Simulation summary

Within DFT-PBE, tetragonal RuNiAl$_2$(110) surface (space group P4/mmm) (d$_{slab}$ = 4.2 Å) is found to have an E$_{vac}$ − E$_F$ of 4.7 eV.

Within DFT-PBE, ZrGa2 (space group Cmmm) is found to have a unit-cell parameter a of 4.015 Å, a lattice parameter b of 12.98 Å, a c lattice constant of 4.147 Å, a density ρ of 7.088 g/cm3, an average nearest-neighbor distance of 2.788 Å and a shortest interatomic distance of 2.750 Å. Experiment gives ZrGa2 (Cmmm) a = 3.994, b = 12.894, c = 4.123 Å (diffraction, on the paper's own axes).